Simulation summary

Task: estimate the r²SCAN result for TiTa$_2$Si$_6$ (space group C222).
Answer: density of states within about 0.2 eV of the Fermi energy 0.224 states/eV per atom

Task: estimate the LDA result for Ru (space group Fm-3m).
Answer: density of states within about 0.2 eV of the Fermi energy 1.022 states/eV per atom, Fermi-surface average of v$_F$ 7.142 10⁵ m/s, Hill shear modulus 211.3 GPa, isotropic Young's modulus in the Voigt–Reuss–Hill (VRH) scheme 529.3 GPa, elastic stiffness c11 544.2 GPa and elastic stiffness c12 262.3 GPa
When Ru (hcp, P63/mmc) is measured, the shear modulus is 173 GPa and the Young's modulus is 431.49 GPa.

Task: estimate the PBEsol result for ordered W$_{0.5}$Mo$_{0.5}$ (space group Cmme) (+0.75% biaxial strain parallel to (001)).
Answer: density of states within about 0.2 eV of the Fermi energy 0.549 states/eV per atom, Fermi-surface average of v$_F$ 7.387 10⁵ m/s, strain energy 2.322 meV/atom and ⟨σ$_∥$⟩ (tension positive) 3.592 GPa

Q: What does vdW-DF give for ordered PtGe$_{0.5}$Si$_{0.5}$ (space group Pmn2$_1$)?
A: The density of states within about 0.2 eV of the Fermi energy is 0.231 states/eV per atom.

Task: estimate the LDA result for Pb4GeSn3 (space group P2).
Answer: density of states within about 0.2 eV of the Fermi energy 0.179 states/eV per atom

Q: What does PBE+D3(BJ) give for PdNiTe4 (space group P2/m)?
A: The density of states within about 0.2 eV of the Fermi energy is 0.486 states/eV per atom.

Task: estimate the r²SCAN result for CaCdGeSe$_3$ (space group P$\bar{6}$).
Answer: density of states within about 0.2 eV of the Fermi energy 0.363 states/eV per atom

Task: estimate the optB86b-vdW result for Ni$_3$Fe (space group R$\bar{3}$m).
Answer: density of states within about 0.2 eV of the Fermi energy 1.232 states/eV per atom, Fermi-surface average of v$_F$ 2.665 10⁵ m/s, spin polarization near the Fermi level -62.13 % and largest atomic spin magnetic moment 2.348 μ_B
Measurements on Ni3Fe (Cu3Au type, Pm-3m) find an ordered moment of 2.97 μB (for Fe, ordered, neutron diffraction).

Task: estimate the PBEsol result for VMoN$_2$ (space group P$\bar{6}$m2) (+2% equibiaxial strain in (0001), other strain components zero).
Answer: density of states within about 0.2 eV of the Fermi energy 0.566 states/eV per atom, strain energy 17.70 meV/atom and ⟨σ$_∥$⟩ (tension positive) 14.83 GPa

Q: What does PBE give for face-centered cubic Co?
A: The density of states within about 0.2 eV of the Fermi energy is 1.177 states/eV per atom, the Fermi-surface average of v$_F$ is 3.743 10⁵ m/s, the spin polarization near the Fermi level is -73.62 %, the Hill shear modulus is 103.3 GPa, the isotropic Young's modulus in the Voigt–Reuss–Hill (VRH) scheme is 267.2 GPa and the elastic stiffness c11 is 297.4 GPa.
Experimentally, it has a Young's modulus of 199.7 GPa (β (fcc), 298 K) and a C11 of 225 GPa (298 K). Experimentally, Co (hcp (A3), P63/mmc) has a shear modulus of 79.92 GPa.

Q: What does PBEsol give for GeGaSbSe4 (space group I-4m2)?
A: The density of states within about 0.2 eV of the Fermi energy is 0.315 states/eV per atom.

Task: estimate the PBE result for ordered Sn$_{1.5}$Ge$_{2.5}$C (space group Imm2) (remark: doubtful: the k-mesh, or the interpolation on it, may be too coarse).
Answer: density of states within about 0.2 eV of the Fermi energy 0.164 states/eV per atom